Ti6VC2N5 [R3m] | PET-OMat-S (machine-learned potential) | elastic stiffness constant C44: 178.4 GPa | Poisson's ratio (Voigt–Reuss–Hill average): 0.242 | longitudinal wave velocity of the polycrystalline aggregate: 9.550 km s⁻¹ | vt (polycrystal): 5.568 km s⁻¹ | ΘD (elastic): 863.5 K
Nb₂LiO₅ [Cmcm, No. 63] | MACE-MPA-0 (machine-learned potential) | lowest q = 0 optical phonon frequency ν_opt (minus sign if imaginary): -174.8 cm-1
CoSe [P6₃mc, No. 186], at 3 GPa | PBE | average volume per atom: 17.0 Å3/atom; vs observed: CoSe (P63/mmc) at ambient pressure: volume = 15.12 Å³/atom (diffraction)
zinc-blende ZnS | PBE+D3(BJ) | ΔHf: -0.87 eV/atom; vs observed: formation enthalpy = -206 kJ/mol, or -1.068 eV/atom (sphalerite, 298 K)
rock-salt CaSe, +1.5% uniaxial strain along [110], other dimensions held | SCAN | mh* (harmonic average over directions): 0.432 m_e | E_strained − E_unstrained: 1.963 meV per atom | tension-positive uniaxial stress: 1.561 GPa
PtNa₂H₄ [I4/mmm, No. 139] | MACE-MPA-0 (machine-learned potential) | average volume per atom: 13.5 Å3/atom; vs observed: volume = 13.49 Å³/atom (diffraction)
InSb₃Te₆, 2D slab | PBE+D3(BJ) (remark: doubtful) | IP: 4.95 eV
Hf2Zr3O10 [I4/mmm], +3% biaxial strain in the (001) plane | PBE | computed Eg^dir: 2.914 eV
MoSnS₂Se₂ [P3m1, No. 156] | PBE+D3(BJ) | crystal density: 5.840 g/cm3 | avg. NN distance rNN: 2.552 Å | lattice parameter a: 3.432 Å | lattice parameter c: 12.18 Å | average Sn-site bond length (6 nearest neighbors): 2.626 Å
anatase TiO2 [I41/amd], +1.5% shear strain between [100] and [001] | rigid-ion Morse (force field) (remark: without LO-TO splitting) | top zone-centre optical mode: 776 cm-1; vs observed: unstrained TiO2 (anatase, I41/amd): highest zone-centre phonon = 639 cm⁻¹ (powder, Raman)
cubic ZrO2 [Fm-3m] | TPSS | mh* (harmonic average over directions): 0.710 m_e
RhRuBr₆ [P3̄1m, No. 162] | PBE+D3(BJ) | net magnetization: 0.12 Bohr magnetons per atom
MoS₂, 2D slab, +1% uniaxial strain along a shortest lattice vector, other dimensions held | PBE (remark: without LO-TO splitting) | top zone-centre optical mode: 456 cm-1
MoNbCN [R3m], at 9 GPa | MACE-MPA-0 (machine-learned potential) | average volume per atom: 10.4 Å3/atom
In3GaSe3S [P3m1] | HSE06 | computed Eg^dir: 1.333 eV
NaCuB2Te4 [I422], at 8 GPa | PBEsol | relative volume variation: -12.63 %
orthorhombic ZnSiN₂ | PBEsol+D3 | computed Eg^dir: 3.822 eV
Cd₃SeTe₂ [P3m1, No. 156] | PET-OMAD-S (machine-learned potential) | average volume per atom: 32.1 Å3/atom
CuAg₂Co [Pmm2, No. 25], at 6 GPa | PBEsol | average DOS within approximately ±0.2 eV of the Fermi level: 0.916 states/eV per atom | spin polarization around the Fermi energy: -66.32 % | max. atomic spin moment ms: 1.570 Bohr magnetons
Cu₇AgO₄ [P2/m, No. 10] | r²SCAN+rVV10 | average volume per atom: 13.3 Å3/atom
ZnPdFe₂ [P4/mmm, No. 123] | rVV10 (remark: not the ground state) | computed energy gap: 0.00 eV
Ti₃PbBa₂O₉ [P3̄m1, No. 164] | r²SCAN+rVV10 | me*: 0.65 m_e
NbS2, sheet | PBEsol | lowest q = 0 optical phonon frequency ν_opt (minus sign if imaginary): 226.9 cm-1
C [Fd3̄m, No. 227] | GW (G0W0@PBE) | computed Eg^dir: 7.437 eV; vs observed: smallest direct gap = 7.3 eV (diamond, 298 K)
Cu₄NH [P4̄3m, No. 215] | PBEsol | crystal density: 7.022 g/cm3 | avg. NN distance rNN: 1.656 Å | lattice parameter a: 3.993 Å | average H-site bond length (4 nearest neighbors): 1.620 Å
MnS [P63/mmc] | PBE | average volume per atom: 16.1 Å3/atom; vs observed: MnS (F-43m): volume = 21.95 Å³/atom (diffraction)
WTiO4 [P21/c], +1% uniaxial strain along [100] | PBE | computed energy gap: 0.00 eV
AlIn₂YN₄ [I4/mmm, No. 139], at 4 GPa | HSE03 | computed energy gap: 1.03 eV
AlNa₃SiSe [Ima2, No. 46] | PBEsol | ΔHf: -0.39 eV/atom
Al₄P₂AsSb [Cm, No. 8] | GFN1-xTB (tight binding) | G_VRH: 27.99 GPa | E_VRH: 74.08 GPa | Poisson's ratio (Voigt–Reuss–Hill average): 0.324 | Vickers hardness (empirical model): 4.226 GPa | longitudinal wave velocity of the polycrystalline aggregate: 5.591 km s⁻¹ | vt (polycrystal): 2.856 km s⁻¹
Sb₄As₃I₃ [C2/m, No. 12], -1% biaxial strain in the (001) plane | PBE+D3(BJ) | average DOS within approximately ±0.2 eV of the Fermi level: 0.444 states/eV per atom | E_strained − E_unstrained: 1.027 meV per atom | average in-plane stress (tensile positive): -0.497 GPa
Pb₄Te₃Se [Pm3̄m, No. 221], +2% uniaxial strain along [110] | LDA | E_strained − E_unstrained: 1.988 meV per atom | tension-positive uniaxial stress: 1.086 GPa